DFT results

Mo2Co5Rh (Amm2) ((010) in-plane biaxial strain of +2%) was studied in PET-OMat-S (machine-learned potential), where its volume equals 12 Å³ per atom.

ZnTe (P42/mnm) was studied in HSE06, where its volume equals 31 Å³ per atom. Experimentally, ZnTe (F-43m) has a volume of 28.08 Å³/atom (diffraction).

RuCu11 (C2/m) was studied in r2SCAN, where its volume equals 12 Å³ per atom.

Cu3AuS2 (R32) was studied in PBEsol, where its volume equals 18 Å³ per atom.

YLuCl2Br4 (C2) was studied in HSE06+D3, where its volume equals 35 Å³ per atom.

Within rev-vdW-DF2, Sn2Se3Te (P3m1) is found to have a volume of 27 Å³ per atom.

InGaAl2N4 (P3m1) was studied in PBEsol, where its volume equals 12 Å³ per atom.

Li2CeN2 (P-3m1) was studied in PBEsol, where its volume equals 12 Å³ per atom.